Computed values

## YNbO4 in P-4m2, under 4 GPa
DFT (PBE) results
volume: 11.4 Å³ per atom
experiment: YNbO4 (C2/c) at ambient pressure: volume = 12.22 Å³/atom (diffraction)

## PtIrGeSi in Pmn21
PET-OMat-S (machine-learned potential) results
remark: without LO-TO splitting
highest-frequency Γ mode without LO–TO splitting: 381 1/cm

## Rb3MnO3 in P2_1/c
PBE+U results
computed band gap on the k-point mesh, which may exceed the true gap (0 if below 0.1 eV): 1.75 eV

## Zr3Fe4Si4 in Immm
DFT (PBE) results
maximum local spin moment: 1.070 Bohr magnetons

## ErRh3C in Pm-3m
r2SCAN meta-GGA results
remark: doubtful
enthalpy of formation: -0.60 eV atom⁻¹

## Sn3S2Se in P-3m1, +5.4% shear deformation between [0001] and [1-100]
DFT (PBE) results
computed VBM–CBM gap: 0.00 eV

## NaLi2Bi3S6 in C2/m, (010) in-plane biaxial strain of +1.5%
PBE+D4 results
electron effective mass m*: 0.25 m0

## Bi2Co2Ga2O9 in Pbam
r2SCAN meta-GGA results
maximum local spin moment: 0.000 Bohr magnetons

## ordered Zr0.25Hf0.75O2 in Cm
SevenNet-l3i5 (machine-learned potential) results
remark: without LO-TO splitting
highest-frequency Γ mode without LO–TO splitting: 760 1/cm

## Mn2HgTe3 in I-4m2, (110)-layered antiferromagnetic order
DFT (PBEsol) results
density ρ: 6.260 g cm⁻³
average distance from each atom to its closest neighbor: 2.684 Å

## MoW3 in Ama2
DFT (PBE) results
remark: doubtful
near-Fermi-level density of states (DOS, window half-width ≈ 0.2 eV): 0.423 states/eV per atom

## ScInN2 in P4/mmm
DFT (PBE) results
computed direct band gap: 0.653 eV

## TaMo3CN in Cm
DFT (PBEsol) results
volume: 12.4 Å³ per atom

## PbS in Fm-3m, cell parameters taken from PbSe
GW (G0W0@PBE) results
computed direct band gap: 1.098 eV
experiment: unstrained PbS (rocksalt, Fm-3m): smallest direct gap = 0.41 eV (300 K)

## BaSrTi2O6 in Pm, (100) in-plane biaxial strain of -0.8%
rigid-ion Morse (force field) results
remark: doubtful
volume: 12.4 Å³ per atom

## Cu2ScAlO4 in P2/m
DFT-LDA results
volume: 10.9 Å³ per atom